Computed values

Task: estimate the r2SCAN+D3(BJ) result for TaW2MoSe8 (space group Imm2).
Answer: ΔH$_f$ -0.72 eV per atom

Task: estimate the SG4 result for orthorhombic La$_3$ScAl$_5$Ga$_6$ (space group F222) (remark: doubtful: it includes the strain energy of another functional's geometry).
Answer: ΔH$_f$ -0.55 eV per atom

When LiCoO2 (R-3m) is measured, the formation enthalpy is -679.6 kJ/mol, or -1.761 eV/atom (powder, 300 K).
Q: What does DFT (LDA) give for layered LCO (remark: doubtful: it includes the strain energy of another functional's geometry)?
A: The ΔH$_f$ is -1.76 eV per atom.

Q: What does WC give for GaAlAs2 (space group Pmc21) (remark: doubtful: it includes the strain energy of another functional's geometry)?
A: The ΔH$_f$ is -0.38 eV per atom.

Task: estimate the DFT (r2SCAN) result for rhombohedral In$_6$PAs$_5$ (space group R3).
Answer: ΔH$_f$ -0.38 eV per atom

Task: estimate the PET-OMat-S (machine-learned potential) result for monoclinic Co$_3$PtNi$_2$ (space group P2/m).
Answer: ΔH$_f$ -0.01 eV per atom

Q: What does MS-PBEl give for VPtSe3Te (space group Cm) (remark: doubtful: it includes the strain energy of another functional's geometry)?
A: The ΔH$_f$ is -0.49 eV per atom.

Task: estimate the vdW-DF-C09 result for monoclinic Sn$_5$Ge$_4$Si$_7$ (space group Pm) (remark: doubtful: it includes the strain energy of another functional's geometry).
Answer: ΔH$_f$ 0.14 eV per atom

Q: What does DFT (PBEsol) give for tetragonal SrMg$_2$SnGe (space group I4mm)?
A: The ΔH$_f$ is -0.47 eV per atom.

Q: What does DFT (PBEsol) give for AgY3As2Te2 (space group P-4m2) (remark: doubtful: it relaxed to a cell whose proportions differ from the given one's by over 8%)?
A: The ΔH$_f$ is -0.87 eV per atom.

Task: estimate the PET-OMat-S (machine-learned potential) result for Al4SnSiTe2 (space group I-4).
Answer: ΔH$_f$ -0.12 eV per atom

Q: What does MS-PBEl give for trigonal Ti$_3$S$_4$Te$_2$ (space group P$\bar{3}$m1) (remark: doubtful: it includes the strain energy of another functional's geometry)?
A: The ΔH$_f$ is -1.12 eV per atom.

Task: estimate the hybrid DFT (HSE06) result for tetragonal MgCo$_2$B$_2$ (space group I4/mmm).
Answer: ΔH$_f$ -0.07 eV per atom

Q: What does SevenNet-0 (machine-learned potential) give for monoclinic Ni$_4$Sn$_3$Sb (space group Cm)?
A: The ΔH$_f$ is -0.28 eV per atom.

Task: estimate the SevenNet-0 (machine-learned potential) result for rhombohedral CoPdSn$_6$ (space group R$\bar{3}$).
Answer: ΔH$_f$ -0.17 eV per atom

Q: What does r2SCAN+D4 give for monoclinic Te$_3$Se$_4$ (space group C2/m) (remark: doubtful: it includes the strain energy of another functional's geometry)?
A: The ΔH$_f$ is 0.09 eV per atom.

Q: What does vdW-DF-cx give for monoclinic TeAsBr (space group C2/m)?
A: The ΔH$_f$ is -0.45 eV per atom.

Task: estimate the PBEsol+D3(BJ) result for orthorhombic lithium stannate (space group Cmc2$_1$) (remark: doubtful: it includes the strain energy of another functional's geometry).
Answer: ΔH$_f$ -1.86 eV per atom

Q: What does hybrid DFT (HSE06) give for Ga2Al4As3Sb3 (space group P3m1) (remark: doubtful: it includes the strain energy of another functional's geometry)?
A: The ΔH$_f$ is -0.37 eV per atom.

Task: estimate the BEEF-vdW result for hexagonal RhCo$_6$Pt (space group P$\bar{6}$m2) (remark: doubtful: it includes the strain energy of another functional's geometry).
Answer: ΔH$_f$ -0.01 eV per atom

Q: What does DFT (LDA) give for Pt2BiSbAs2 (space group P21) (remark: doubtful: it includes the strain energy of another functional's geometry)?
A: The ΔH$_f$ is -0.36 eV per atom.

Q: What does DFT (LDA) give for Ru7Ga3 (space group C2/m) (remark: doubtful: it includes the strain energy of another functional's geometry)?
A: The ΔH$_f$ is 0.01 eV per atom.

Q: What does DFT (LDA) give for tetragonal VTa$_2$Si$_2$ (space group P4/mbm) (remark: doubtful: it includes the strain energy of another functional's geometry)?
A: The ΔH$_f$ is -0.58 eV per atom.

Task: estimate the vdW-DF result for tetragonal Sc$_4$ZnCdGa$_2$ (space group P4/mmm) (remark: doubtful: it includes the strain energy of another functional's geometry).
Answer: ΔH$_f$ -0.46 eV per atom

Task: estimate the mBEEF result for trigonal Rh$_3$CuAl$_2$ (space group P3m1).
Answer: ΔH$_f$ -0.49 eV per atom

Task: estimate the rev-vdW-DF2 result for orthorhombic Ag$_2$PdSe$_2$ (space group Cmc2$_1$) (remark: doubtful: it includes the strain energy of another functional's geometry).
Answer: ΔH$_f$ -0.13 eV per atom

Task: estimate the hybrid DFT (HSE06) result for triclinic Ag$_2$CdGeS$_3$Te (space group P1).
Answer: ΔH$_f$ -0.36 eV per atom

Task: estimate the hybrid DFT (HSE06) result for Mg2CuAlS4 (space group I-42m).
Answer: ΔH$_f$ -1.25 eV per atom

Task: estimate the SevenNet-0 (machine-learned potential) result for CdZn3S3Se (space group R3m).
Answer: ΔH$_f$ -0.47 eV per atom

Q: What does DFT (r2SCAN) give for Hf4CO (space group Pmm2)?
A: The ΔH$_f$ is -1.30 eV per atom.

Task: estimate the GAM result for rhombohedral MgCdScN (space group R3m).
Answer: ΔH$_f$ 0.18 eV per atom

Q: What does TM give for tetragonal ZrPtGe$_2$ (space group P4/nmm)?
A: The ΔH$_f$ is -0.75 eV per atom.